Computed values

formula  space group  system  expt.  theory  result
columbite calcium metaniobate  -  -  -  DFT (r2SCAN)  computed minimum direct band gap 4.31 eV
Laves phase Mg2Cu3Si  -  -  -  DFT (r2SCAN)  ΔHf -0.2 eV per atom
trigonal LuCuTe2  P3m1, trigonal  temperature: 600, doping: 20  -  a constant relaxation time in r2SCAN with spin-orbit coupling  thermopower at 600 K for electron doping of 10²⁰ cm⁻³ within the constant scattering time approximation -308 uV/K; thermopower at 600 K for hole doping of 10²⁰ cm⁻³ within the constant scattering time approximation 137 uV/K
vacancy-ordered double perovskite potassium hexachlorotitanate  Fm-3m, cubic  -  volume 26.08 Å³/atom (diffraction)  r2SCAN+rVV10  average volume per atom 25 Å^3/atom
tetragonal NbOs  P4/mmm, tetragonal  -  -  DFT (PBEsol)  average volume per atom 16 Å^3/atom
tetragonal BaMg2Cd4  I4/mmm, tetragonal  -  -  the learned potential PET-MAD, at its own relaxed structure and not DFT's  mean atomic volume of the MLFF-optimized structure 25.05 Å^3/atom; MLFF-predicted E_form after MLFF relaxation -0.255 eV per atom; MLIP energy above competing phases (MLIP-relaxed structures) 6 meV/atom
tetragonal BaZrSe2  P4/mmm, tetragonal  -  -  DFT (r2SCAN)  largest atomic magnetic moment 1.08 μB; μ0M 0.00 T; magnitude of the spin polarisation of the Fermi-level density of states 0.0 %; lowest energy among non-FM spin configurations, referenced to FM -105 meV per magnetic atom
Pb2CdF6  P-3m1  -  -  DFT (r2SCAN)  electronic part of the relative permittivity (εel) 3.06; wavenumber of the lowest optical phonon at the Γ point 46 cm^-1; highest zone-centre vibrational frequency including the LO shift 391 cm^-1; average frequency of the IR-active modes 129 cm^-1
monoclinic WI5Br  C2/m, monoclinic  -  -  HSE06 with spin-orbit coupling  SOC-included electronic gap at the HSE06 level 0.00 eV; E_inv (HSE06, negative for inverted bands) -0.23 eV; HSE06 topologically non-trivial gap 0.00 eV
hexagonal NaLi4CuN2  P6/mmm, hexagonal  -  -  DFT (r2SCAN)  crystal density 2.47 g/cm^3; formation energy with respect to competing phases 48 meV/atom; cohesive energy of the solid 2.92 eV per atom; D(EF) 0.03 per eV per atom
orthorhombic ZnSeS2  Ama2, orthorhombic  -  -  DFT (r2SCAN)  crystal density 3.71 g/cm^3; formation energy with respect to competing phases 155 meV/atom; cohesive energy of the solid 2.81 eV per atom
tetragonal lead tetrafluoride  I4/mmm, tetragonal  -  -  r2SCAN, of the electrons alone, at long wavelengths  RI 1.663; birefringence 0.021
monoclinic CrSb2S4I  C2/m, monoclinic  -  -  r2SCAN+rVV10, averaged at 300 K  average effective mass of holes 1.12 mₑ
monoclinic AgPb2InS4  C2/m, monoclinic  -  -  derived from perturbation theory for the dielectric response (r2SCAN)  maximum principal refractive index n_max 3.41; mean Born effective charge Z* of indium 4.40 e
trigonal Li4H3F  P3m1, trigonal  -  -  r2SCAN, of the electrons alone, at long wavelengths  RI 1.627; birefringence 0.014
rhombohedral YAlBr6  R3, rhombohedral  -  -  r2SCAN+rVV10  total magnetic moment per atom 0.0 μB/atom
cubic Zn4TeS3  P-43m, cubic  -  -  DFT (r2SCAN)  ΔHf -0.8 eV per atom
cubic ScNi2Al  Fm-3m, cubic  wavelength: 800, thickness: 10  -  PBE, from the optical spectrum  plasma frequency of the Drude term 5.28 eV
tetragonal CaAl4  I4/mmm, tetragonal  wavelength: 260, thickness: 10  -  DFT (r2SCAN)  minimum plasma energy over polarizations 2.94 eV; second-largest principal plasma energy ħω_p as a fraction of the largest 1; spectral reflectance at 260 nm 72 %; localised surface plasmon Q factor (−ε1/ε2) for 260 nm light 1.66; CIELAB L* 82; CIE a* 2
cubic Na2Pb2O3  I2_13, cubic  -  -  DFT (r2SCAN)  electronic part of the relative permittivity (εel) 5.78; frequency of the lowest-lying optical mode 51 cm^-1; highest zone-centre vibrational frequency including the LO shift 621 cm^-1; in-phase vibration frequency of Na and its periodic replicas 152 cm^-1
orthorhombic LuIrAl  Pnma, orthorhombic  -  -  r2SCAN, from the optical spectrum  plasma frequency of the Drude term 3.73 eV
tetragonal MnGeS2  P4/mmm, tetragonal  -  -  r2SCAN+rVV10  ΔHf -0.6 eV per atom
La2BeO4  P21/c  -  -  DFT (r2SCAN)  ΔHf -3.5 eV per atom
tetragonal Li2AuPS4  I-4, tetragonal  -  -  DFT (r2SCAN)  crystal density 3.83 g/cm^3; cohesive energy of the solid 3.44 eV per atom
rhombohedral hafnium nitride chloride  R-3m, rhombohedral  -  -  a calculation of effective masses (r2SCAN on HSE06+D3's structure, without spin-orbit coupling)  highest hole effective mass in any crystal direction 1.31 mₑ; splitting between the top two valence bands at the VBM 1.63 eV; closest approach in energy of the next band to the lowest conduction band in the vicinity of the CBM 1.23 eV; closest approach in energy of the top valence band to the next lower band around the VBM 1.48 eV
tetragonal LuSF  P4/nmm, tetragonal  temperature: 300  -  Boltzmann equation in r2SCAN  average lattice thermal conductivity at 300 K (r2SCAN) 4.62 W/(m K)
orthorhombic potassium dihydrogen phosphate  Fdd2, orthorhombic  -  KH2PO4 (I-42d): band gap 6.95 eV (298 K)  hybrid DFT (HSE06)  computed minimum direct band gap 7.43 eV
rock-salt hafnium carbide  -  -  formation enthalpy -225.9 kJ/mol, or -1.171 eV/atom (cubic, 298 K)  DFT (r2SCAN)  ΔHf -1.1 eV per atom
hexagonal RbBeP  P6_3/mmc, hexagonal  -  -  G0W0 with spin-orbit coupling  computed band gap Eg 2.1 eV
tetragonal TbFe2B2  I4/mmm, tetragonal  without spin polarization  -  DFT (r2SCAN)  ΔHf -0.3 eV per atom
tetragonal CsCd4As2I3  P-4m2, tetragonal  -  -  hybrid DFT (HSE06)  computed minimum direct band gap 1.83 eV; computed Eg (with SOC) 1.66 eV
monoclinic Sr2HfZrO6  P2_1/c, monoclinic  -  -  DFT (r2SCAN)  average volume per atom 14 Å^3/atom